DFT results

Co2 Se4 Sn1 (#111)
functional: r2SCAN
volume per atom: 24.6 Å^3/atom

Mg1 N2 Zr1 (#166)
functional: HSE06
volume per atom: 11.4 Å^3/atom

Cu3 K1 Se2 (#12)
functional: r2SCAN
volume per atom: 19.6 Å^3/atom

Ac1 P1 S4 Th2 (#33)
functional: r2SCAN+rVV10
volume per atom: 24.4 Å^3/atom

LiBF4 (Pmn21)
functional: PBE0
volume per atom: 10.2 Å^3/atom
measured: LiBF4 (P3121): volume = 12.67 Å³/atom (200 K, diffraction)

Co1 H1 Mn1 O4 (#6)
functional: r2SCAN+U
volume per atom: 8.0 Å^3/atom

Ac2 Ba1 O8 Th2 (#166)
functional: r2SCAN
volume per atom: 17.1 Å^3/atom

Li1 Lu2 N1 S2 (#164)
functional: r2SCAN
volume per atom: 16.8 Å^3/atom

Co2 Mn1 Sc1 (#156)
functional: r2SCAN
volume per atom: 13.9 Å^3/atom

B2 La1 O6 Sc1 (#148)
functional: PBE
volume per atom: 12.1 Å^3/atom

Cs2MnBr4F2 (C2/m)
functional: r2SCAN+U
volume per atom: 32.1 Å^3/atom

As4 Ca1 Ga4 Na1 (#164)
functional: r2SCAN
volume per atom: 22.9 Å^3/atom

B4 Co1 Cr2 Ir2 (#65)
functional: r2SCAN
volume per atom: 9.8 Å^3/atom

Cs1 Pb2 (#194)
functional: r2SCAN
volume per atom: 45.3 Å^3/atom

Ag3 Ca1 Ge2 (#74)
functional: r2SCAN
volume per atom: 20.4 Å^3/atom

Cs3PaO4 (Amm2)
functional: r2SCAN
volume per atom: 24.2 Å^3/atom

B9 O1 (#12)
functional: r2SCAN
volume per atom: 7.3 Å^3/atom

B1 Li2 N3 Sr2 (#187)
functional: r2SCAN
volume per atom: 16.7 Å^3/atom

I5 In1 Sn2 (#140)
functional: r2SCAN+rVV10
volume per atom: 36.6 Å^3/atom

NbBe4Al (Cmmm), no spin
functional: r2SCAN
volume per atom: 10.8 Å^3/atom

Ba4 N2 Pt1 (#10)
functional: r2SCAN+rVV10
volume per atom: 29.3 Å^3/atom

Au2I5Br (P1)
functional: r2SCAN+rVV10
volume per atom: 36.0 Å^3/atom

O6 Ra2 Re1 Ti1 (#5)
functional: r2SCAN+U
volume per atom: 13.5 Å^3/atom

Al2 Ir3 Sc1 (#164)
functional: r2SCAN
volume per atom: 14.4 Å^3/atom

Be1 Mn2 Si3 (#109)
functional: r2SCAN
volume per atom: 10.5 Å^3/atom

O4 Sb1 V1 (#65)
functional: r2SCAN
volume per atom: 11.0 Å^3/atom

Ac1 Br1 Co1 (#164)
functional: r2SCAN+rVV10
volume per atom: 28.8 Å^3/atom

H1 P1 Sr1 Zn1 (#129)
functional: PBE
volume per atom: 18.1 Å^3/atom

Ba3 Sb2 (#63)
functional: r2SCAN
volume per atom: 47.2 Å^3/atom

Al1 Re1 Si1 (#107), no spin
functional: r2SCAN
volume per atom: 13.5 Å^3/atom

F4 Mn1 Zn1 (#30)
functional: r2SCAN+U
volume per atom: 12.1 Å^3/atom

Ge1 O10 V4 (#136)
functional: r2SCAN
volume per atom: 9.7 Å^3/atom